Computed values

| Formula | Symmetry | System | Theory | Result | measured |
|---|---|---|---|---|---|
| Sc5VN6 | P-3m1 | - | PET-OMat-S (machine-learned potential) | shear modulus (Hill average) 156.8 GPa; Young's modulus (Hill average) 372.7 GPa; elastic constant C11 405.9 GPa; elastic constant C12 98.98 GPa; elastic constant C13 88.58 GPa; elastic constant C33 429.3 GPa | - |
| Zr4HfO10 | R-3m | - | SevenNet-l3i5 (machine-learned potential) | shear modulus (Hill average) 96.34 GPa; Young's modulus (Hill average) 254.4 GPa; elastic constant C11 356.8 GPa; elastic constant C12 155.4 GPa; elastic constant C13 194.6 GPa; elastic constant C33 318.8 GPa | - |
| hexagonal close-packed Ir | - | - | GFN1-xTB (tight binding) | shear modulus (Hill average) 69.19 GPa; Young's modulus (Hill average) 186.9 GPa; energy relative to the fcc structure 60.05 meV/atom | Ir (fcc, Fm-3m): shear modulus 210 GPa, Young's modulus 528 GPa (293 K) |
| ScGaAlN3 | P3m1 | - | MACE-MPA-0 (machine-learned potential) | shear modulus (Hill average) 113.2 GPa; Young's modulus (Hill average) 290.9 GPa; elastic constant C11 428.3 GPa; elastic constant C12 150.0 GPa; elastic constant C13 100.7 GPa; elastic constant C33 466.8 GPa | - |
| HfSn2SiO8 | C2/m | - | SevenNet-0+D3(BJ) (machine-learned potential) | shear modulus (Hill average) 98.22 GPa; Young's modulus (Hill average) 254.6 GPa; Poisson's ratio (Hill average) 0.296; longitudinal speed of sound in a polycrystal 6.916 km/s; transverse speed of sound in a polycrystal 3.724 km/s; elastic Debye temperature 553.6 K | - |
| PdAuSn8 | C222 | - | SevenNet-0 (machine-learned potential) | shear modulus (Hill average) 7.83 GPa; Young's modulus (Hill average) 22.30 GPa; Poisson's ratio (Hill average) 0.425; longitudinal speed of sound in a polycrystal 2.713 km/s; transverse speed of sound in a polycrystal 0.982 km/s; elastic Debye temperature 112.6 K | - |
| rock-salt AlN | - | - | SevenNet-l3i5 (machine-learned potential) | shear modulus (Hill average) 176.1 GPa; Young's modulus (Hill average) 433.5 GPa; elastic constant C11 390.5 GPa; elastic constant C12 207.7 GPa; elastic constant C44 272.5 GPa; Poisson's ratio (Hill average) 0.231 | AlN (P63mc): shear modulus 127 GPa (ceramic), Poisson's ratio 0.24 (ceramic); AlN (hexagonal, P63mc): Young's modulus 350 GPa (ceramic) |
| Cs3MgBr5 | I4/mcm | - | SevenNet-0 (machine-learned potential) | shear modulus (Hill average) 3.76 GPa; Young's modulus (Hill average) 9.78 GPa; elastic constant C11 10.73 GPa; elastic constant C12 6.51 GPa; elastic constant C13 6.35 GPa; elastic constant C33 14.37 GPa | - |
| ordered Sn0.8125Si0.1875 | P3m1 | - | MACE-MPA-0 (machine-learned potential) | shear modulus (Hill average) 13.51 GPa; Young's modulus (Hill average) 36.80 GPa; elastic constant C11 65.56 GPa; elastic constant C12 37.36 GPa; elastic constant C13 30.96 GPa; elastic constant C33 71.00 GPa | - |
| InGa2As3 | P3m1 | - | GFN1-xTB (tight binding) | shear modulus (Hill average) 23.45 GPa; Young's modulus (Hill average) 62.14 GPa; elastic constant C11 92.27 GPa; elastic constant C12 42.10 GPa; elastic constant C13 39.42 GPa; elastic constant C33 107.2 GPa | - |
| GeSSe | P3m1 | - | DFT-LDA | shear modulus (Hill average) 23.22 GPa; Young's modulus (Hill average) 59.04 GPa; elastic constant C11 140.4 GPa; elastic constant C12 48.18 GPa; elastic constant C13 21.40 GPa; elastic constant C33 32.63 GPa | - |
| Ba2LaNbO6 | Fm-3m | on the lattice of Ba2LuNbO6 | MACE-MPA-0 (machine-learned potential) | shear modulus (Hill average) 65.74 GPa; Young's modulus (Hill average) 177.9 GPa; elastic constant C11 371.7 GPa; elastic constant C12 116.9 GPa; elastic constant C44 40.81 GPa; Poisson's ratio (Hill average) 0.353 | - |
| CdS | P6_3mc | cell parameters taken from CdSe | r²SCAN | shear modulus (Hill average) 19.17 GPa; Young's modulus (Hill average) 48.03 GPa; elastic constant C11 59.72 GPa; elastic constant C12 21.64 GPa; elastic constant C13 15.96 GPa | unstrained CdS (P63mc): shear modulus 15 GPa, Young's modulus 45 GPa, C13 51 GPa; unstrained CdS (hexagonal, P63mc): C11 85.65 GPa (single crystal, constant electric field), C12 52.08 GPa (single crystal, 298 K) |
| BP | P-6m2 | - | DFT-LDA | shear modulus (Hill average) 48.84 GPa; Young's modulus (Hill average) 120.1 GPa; energy relative to the P63/mmc structure 2.83 meV/atom; Poisson's ratio (Hill average) 0.229 | BP (F-43m): shear modulus 136 GPa, Young's modulus 324 GPa, Poisson's ratio 0.19 |
| ZrW2TaSi8 | C222 | - | PET-OMat-S (machine-learned potential) | shear modulus (Hill average) 117.8 GPa; Young's modulus (Hill average) 289.5 GPa; Poisson's ratio (Hill average) 0.229; longitudinal speed of sound in a polycrystal 6.393 km/s; transverse speed of sound in a polycrystal 3.788 km/s; elastic Debye temperature 511.3 K | - |
| cubic perovskite SrTiO3 | - | - | PET-OMat-S (machine-learned potential) | shear modulus (Hill average) 107.5 GPa; Young's modulus (Hill average) 266.0 GPa; elastic constant C11 311.6 GPa; elastic constant C12 97.56 GPa; elastic constant C44 107.8 GPa; Poisson's ratio (Hill average) 0.237 | shear modulus 116.78 GPa (perovskite, cubic, 298 K, Hill average of single-crystal constants, ultrasonic pulse), Young's modulus 267 GPa, C11 318.1 GPa (cubic, single crystal), C12 102.7 GPa (single crystal, 300 K), C44 124 GPa (cubic perovskite, 298 K), Poisson's ratio 0.232 (bulk) |